First-principles data

Calculations on InPbSe (space group R-3m) with MACE-MPA-0 (machine-learned potential) (remark: doubtful: it includes the strain energy of another functional's geometry) yield a heat of formation of -0.17 eV atom⁻¹.

With PET-MAD-S 1.6 (machine-learned potential), we obtain for C₂MoV (space group #51) a heat of formation of -0.17 eV atom⁻¹.

With DFT (PBEsol), we obtain for CN₃Ti₂Zr₂ (space group #160) a heat of formation of -1.67 eV atom⁻¹.

With PBEsol+D3(BJ), we obtain for Bi₂ClI₂N (space group #115) (remark: doubtful: it includes the strain energy of another functional's geometry) a heat of formation of 0.12 eV atom⁻¹.

With DFT (r2SCAN), we obtain for O₆Pb₂TiZr (space group #25) (remark: doubtful: it includes the strain energy of another functional's geometry) a heat of formation of -2.66 eV atom⁻¹.

Calculations on B2 NiZr with PET-OMat-S (machine-learned potential) yield a heat of formation of -0.36 eV atom⁻¹. Experimentally, NiZr (Cmcm) has a formation enthalpy of -101 kJ/mol (298 K, direct synthesis calorimetry).

Calculations on IrV3O6 (space group R3m) with DFT (PBE) yield a heat of formation of -1.55 eV atom⁻¹.

Calculations on AsBiTe₂ (space group #156) with MACE-MPA-0+D3(BJ) (machine-learned potential) yield a heat of formation of -0.10 eV atom⁻¹.